Pt₃TlP (space group P4mm, no. 99)
functional: PBEsol
volume: 17.6 Å³/atom

Sc₃InO (space group Pm3̄m, no. 221)
functional: LDA
volume: 16.4 Å³/atom

LaY (space group Pmmn)
functional: r²SCAN
volume: 35.2 Å³/atom

Zr₂B₂C (space group P6₃/mmc, no. 194)
functional: r²SCAN
volume: 11.4 Å³/atom

CdZnGeS4 (space group I-4)
functional: HSE06
volume: 22.7 Å³/atom

ThIn (space group Pbcm, no. 57)
functional: r²SCAN
volume: 28.6 Å³/atom

lanthanum monogermanide (LaGe) (space group Pnma, no. 62)
functional: r2SCAN+rVV10
volume: 26.6 Å³/atom
experiment: LaGe (Cmcm): volume 26.46 Å³/atom (diffraction)

Li₂Pb₂O₅ (space group C2/m, no. 12)
functional: r²SCAN
volume: 12.6 Å³/atom

Ba2Cu3Ag (space group P-6m2)
functional: r²SCAN
volume: 29.4 Å³/atom

KCu₂NbS₄ (space group Ama2, no. 40)
functional: r²SCAN
volume: 23.6 Å³/atom

Cu3O4 (space group Pm-3n)
functional: r2SCAN+rVV10
volume: 10.2 Å³/atom

RhSn4 (space group P3121)
functional: r²SCAN
volume: 23.3 Å³/atom

Cs3Te (space group I-42m)
functional: r2SCAN+rVV10
volume: 60.4 Å³/atom

Cs2AgSbBr6 (space group P-3m1)
functional: r2SCAN+rVV10
volume: 34.2 Å³/atom

LiNb2S4 (space group P-3m1)
functional: r²SCAN
volume: 17.8 Å³/atom

ZnB₂N₂ (space group P3̄m1, no. 164)
functional: r2SCAN+rVV10
volume: 10.4 Å³/atom